Calculated properties

| Compound | Space group | System | experiment | Theory | Result |
|---|---|---|---|---|---|
| pyrite-type germanium oxide(001) surface | - | slab thickness = 9.5 Å | bulk GeO2 (rutile, P42/mnm): band gap = 4.68 eV | HSE06@PBE | calculated band gap 3.64 eV |
| CdHg4S5 | Imm2 | (100) surface, 6.2 Å film | - | DFT-HSE06 | calculated band gap 1.89 eV |
| Al1 Cu3 In2 O6 | C2/m | neutral O-site vacancy (V_O) (next to 1 Al and 1 Cu), vs. pure elements, 36 atoms/cell | - | DFT-PBEsol | defect formation energy 3.97 eV |
| lithium orthothiogermanate (Li4GeS4) | Cmcm | - | Li4GeS4 (Pnma): volume = 18.59 Å³/atom (diffraction) | DFT-PBE | volume 19.0 Å³/atom |
| Hf1 Ru1 | - | (110) film, about 11 Å thick, with gallium in place of the outermost hafnium | - | DFT-PBEsol | mean distance to the nearest neighbour 2.643 Å; height between the outermost atoms 8.679 Å; distance from a replaced site to the nearest atom of the rest of the film 2.653 Å |
| As1 Ni2 P1(11-20) surface | P-6m2 | slab thickness = 7.0 Å | - | DFT (LDA) | work function 5.16 eV |
| HfTa3Se5O3 | Pmm2 | - | - | MACE-MPA-0 (machine-learned potential) | energy of formation -1.46 eV/atom |
| Be2Zn4Te3Se3 | Cm | - | - | PET-OMat-S (machine-learned potential) | energy of formation -0.54 eV/atom |